DFT results

## β-CuCNS (#160)
HSE03 results
cell volume per atom: 18 Å3/atom
lab value: CuCNS (Pbca): volume 16.53 Å³/atom (diffraction)

## AlCrO2Cl2 (#25)
r²SCAN+rVV10 results
remark: doubtful
electron band mass: 1.74 m_e

## ordered AlP0.6As0.4 (#119)
r²SCAN results
D_calc: 2.931 g/cm3
average nearest-neighbor distance: 2.394 angstrom
a: 3.927 angstrom
lattice parameter c: 27.76 angstrom
average of the 4 shortest interatomic distances from the Al site: 2.405 angstrom

## ruthenium dinitride (#58)
optB88-vdW results
lowest optical phonon frequency at Γ (imaginary shown as negative): 183.9 cm⁻¹

## ScSb3S6 (R-3)
LDA results
electron band mass: 0.59 m_e

## Cs4Cu4Te3Se (Cm), -3% uniaxial strain along [100]
r²SCAN results
remark: without LO-TO splitting
highest-frequency Γ mode without LO–TO splitting: 304 cm⁻¹

## Hg3SSeTe (Imm2)
r²SCAN results
cell volume per atom: 30 Å3/atom

## CaTlSbBr5Cl (P1)
r²SCAN results
cell volume per atom: 36 Å3/atom

## PbCd2SeTe2 (#8)
TASK results
calculated band-gap energy: 2.3 eV

## Y6InAgZn4 (I4/mmm)
HSEsol results
cell volume per atom: 23 Å3/atom

## Ba2AuAs (#166)
HSE results
calculated E_g (direct): 1.111 eV

## LaYNiCu (#38)
PET-OMat-S (machine-learned potential) results
bulk modulus B: 59 GPa

## FeNi2CuN (#123)
MACE-MPA-0 (machine-learned potential) results
cell volume per atom: 11 Å3/atom

## wurtzite cadmium monosulfide, -1.5% [1-100] uniaxial strain
r²SCAN results
calculated band-gap energy: 1.6 eV
lab value: unstrained CdS (P63mc): band gap 2.4 eV (295 K)

## Ca2BiSbO6 (#12)
r²SCAN results
remark: without LO-TO splitting
highest-frequency Γ mode without LO–TO splitting: 685 cm⁻¹

## Tl4O4ClFI2 (#42)
r²SCAN+rVV10 results
calculated band-gap energy: 0.0 eV

## K2HgSiSe4 (#121)
GGA-PBEsol results
ε(0): 11

## Pb7STe6 (#166)
GGA-PBEsol results
lowest optical phonon frequency at Γ (imaginary shown as negative): 23.17 cm⁻¹
average lattice thermal conductivity at 300 K: 1.325 W m-1 K-1
κ_ph(300 K) perpendicular to the c axis: 1.220 W m-1 K-1
lattice thermal conductivity κ_L along c at 300 K: 1.536 W m-1 K-1
directionally averaged lattice thermal conductivity at 300 K without isotope scattering: 1.328 W m-1 K-1

## Ag2B2Te2SSe (#5)
PET-OMat-S (machine-learned potential) results
remark: doubtful: the cell is unstable against strain in DFT
bulk modulus B: 61 GPa

## Fe3Co4Ge2 (#164)
PET-OMat-S (machine-learned potential) results
elastic stiffness c44: 66.06 GPa
VRH Poisson's ratio: 0.310
v_L (polycrystal): 5.566 km/s
polycrystalline shear wave velocity: 2.920 km/s
Debye temperature Θ_D from the average sound velocity: 428.3 K

## Sb2S (#129)
HSE06+D3(BJ) results
lowest optical phonon frequency at Γ (imaginary shown as negative): -46.78 cm⁻¹

## Ag2HgGeSSe3 (#8)
HSE12s results
calculated E_g (direct): 0.876 eV

## ZrSnO4 (#109)
MS1 results
cell volume per atom: 13 Å3/atom

## TaRuCo (P63/mmc), +3% uniaxial strain along [0001]
r²SCAN results
density of states within about 0.2 eV of the Fermi energy: 0.595 states/eV per atom
E(ε) − E(0): 14.06 meV atom⁻¹
tension-positive uniaxial stress: 10.78 GPa